DFT results

We ran HSE06 on the (11-20) facet of CuPt-ordered Ga0.5In0.5As (R3m, #160) (film thickness 4.2 Å) and found that its ionization energy is 5.60 eV.

When the (111) facet of Tl2SnCl6 (Fm-3m, #225) (film thickness 17.8 Å) is calculated with LDA, the ionization energy is 7.35 eV.

When the (100) surface of HfZrO4 (Pmmn) (7.1 Å film) is calculated with PBE, the ionization energy is 5.93 eV.

When a (001) film of ScN (around 9 angstroms thick, outermost scandium swapped out for indium) is calculated with PBE, the ionization energy is 3.96 eV.

When the (100) facet of SrAgSF (P4/nmm, #129) (film thickness 6.1 Å) is calculated with r2SCAN, the ionization energy is 3.69 eV.

When a sheet of 1T-SnSe2 (P-3m1) (1 layer) is calculated with PBE0@PBE, the ionization energy is 6.81 eV.

We ran PBEsol on the (001) facet of alpha-cristobalite GeO2 (P4_12_12, #92) (film thickness 11.0 Å) and found that its ionization energy is 8.13 eV.

When a sheet of CdTeMoO6 (P-421m) (1 layer) is calculated with PBE, the ionization energy is 8.00 eV.

When the (11-20) surface of GaBSb2 (P3m1) (7.9 Å film) is calculated with PBE+D3, the ionization energy is 4.42 eV.

We ran PBEsol on the (11-20) facet of B2NP (R3m, #160) (film thickness 7.3 Å) and found that its ionization energy is 5.06 eV.

We ran PBE0@PBE on the (010) facet of ordered Si0.5Ge0.5 (Cm, #8) (slab thickness 3.9 Å, H-passivated) and found that its ionization energy is 5.78 eV.

When the (110) surface of rutile MgF2 (P42/mnm) (16.4 Å film) is calculated with LDA, the ionization energy is 9.05 eV.

We ran SCAN on the (110) facet of B3 AlSb (film thickness 17.4 Å) and found that its ionization energy is 5.03 eV. Experiment gives it an ionisation energy of 5.22 eV ((110) face).

When the (001) surface of rock-salt MgS (Fm-3m) (12.9 Å film) is calculated with SCAN, the ionization energy is 5.78 eV.

When the (110) facet of thortveitite-type Cd2As2O7 (film thickness 5.5 Å) is calculated with PBEsol, the ionization energy is 7.50 eV.

We ran PBE on the (11-20) facet of InAlSe3 (R3c, #161) (film thickness 13.3 Å) and found that its ionization energy is 5.89 eV.

We ran optB88-vdW on a sheet of HfZrN2Cl2 (R3m) (2 layers) (remark: doubtful) and found that its ionization energy is 6.86 eV.

When the (001) facet of monoclinic GaAlO3 (film thickness 11.1 Å) is calculated with LDA, the ionization energy is 6.99 eV.

When the (110) facet of SnSeS (Imma, #74) (film thickness 5.4 Å) is calculated with LDA, the ionization energy is 5.77 eV.

When a sheet of Hf3ZrSSe7 (Cm) (2 layers) is calculated with rev-vdW-DF2, the ionization energy is 5.69 eV.

We ran PBEsol on the (001) facet of TiO2 (Pnma, #62) (film thickness 9.0 Å) and found that its ionization energy is 6.65 eV. Measurements on TiO2 (P42/mnm) find an ionisation energy of 7.36 eV (single crystal, (001) face, photoelectron spectroscopy).

We ran PBE on the (11-20) facet of ZnSiP2 (R3m, #160) (film thickness 3.8 Å) and found that its ionization energy is 5.83 eV.

When the (100) facet of stishovite (SiO2) (film thickness 18.9 Å) is calculated with PBEsol, the ionization energy is 8.49 eV. Experiment gives SiO2 (amorphous) an ionisation energy of 9.4 eV.

When a sheet of ordered InSe0.5S0.5 (P6_3mc, #186) (2L) is calculated with PW91 (remark: doubtful), the ionization energy is 5.80 eV.